First-principles data

formula & symmetry & case & functional & remark & calculated Eg^dir [eV] & experiment \\
\hline
beta-cristobalite silicon dioxide & I-42d, no. 122 & under uniaxial strain of +2% in the [110] direction & optB88-vdW & - & 6.171 & unstrained SiO2 (P42/mnm): optical gap 8.75 eV (single crystal, 290 K, optical absorption threshold) \\
PtSn₃S₇Se & R3m, no. 160 & - & MGGAC & - & 1.620 & - \\
Cu₃TaSe₄ (copper tantalum selenide) & P-43m, no. 215 & - & HSE12s & - & 1.860 & - \\
ZrS₃ (zirconium trisulfide) & P2₁/m, no. 11 & under uniaxial strain of +1% in the [100] direction & revM11 & - & 7.037 & unstrained ZrS3 (ZrSe3 type, P21/m): smallest direct gap 2.57 eV (single crystal, E perpendicular to b, optical absorption) \\
Ba₄ZnCdAs₄ & Cm, no. 8 & - & PBEsol0 & - & 1.560 & - \\
In₃Al₂AsSb₄ & R3m, no. 160 & - & M08-HX & - & 2.570 & - \\
Sr2ZnPbS4 & P2/m & - & LDA & - & 1.920 & - \\
TiSnO4 & I-4m2 & - & MS2 & - & 3.207 & - \\
BeH₂ (beryllium hydride) & I-42d, no. 122 & -3.6% uniaxial deformation along [100], cell otherwise fixed & BEEF-vdW & - & 6.393 & - \\
Al₆As₅Sb & C222, no. 21 & - & B3LYP & - & 2.371 & - \\
Ga2Al2As3Bi & R3m & - & TASK & doubtful: the gap is so narrow that the bands may be crossed or inverted & 0.026 & - \\
MgPb2I6 & C2/m & - & rVV10 & - & 2.406 & - \\
hexagonal delafossite ScCuO₂ & - & under uniaxial strain of +1% in the [0001] direction & HSE06 & - & 3.734 & unstrained ScCuO2 (3-layer polytype, R-3m): optical gap 3.88 eV (powder, UV-vis absorption spectra) \\
MgTe (magnesium telluride) & F-43m, no. 216 & ε_biax = -3% in the (111) plane & HSE06 & - & 3.239 & unstrained MgTe (F-43m): band gap 3.6 eV \\
CaCuTeF & P4/nmm, no. 129 & ε_biax = +1.5% in the (001) plane & LAK & - & 2.216 & - \\
orthorhombic cadmium orthostannate & - & - & HSE06 & - & 2.095 & - \\